Simulation summary

hexagonal Li2NaTe3 in P-62m was studied in r2SCAN+D4, where its near-Fermi-level density of states (DOS, window half-width ≈ 0.4 eV) equals 0.324 states/eV per atom.
Sc3Ga2AlN6 in Cm (+1.6% biaxial strain in the (100) plane) was studied in r2SCAN, where its average electronic part of the relative permittivity equals 5.901 and its directionally averaged long-wavelength refractive index equals 2.429.
B1 InN was studied in r2SCAN (remark: without LO-TO splitting), where its highest Γ-point phonon frequency equals 284 1/cm. Measurements on InN (F-43m) find a highest zone-centre phonon of 457 cm⁻¹ (film, Raman scattering).
Y2Cr2O3S3 in P-4m2 (on the lattice of Y2Ti2O3S3) was studied in PBEsol (remark: doubtful), where its magnetic moment per atom equals 0.58 Bohr magnetons per atom.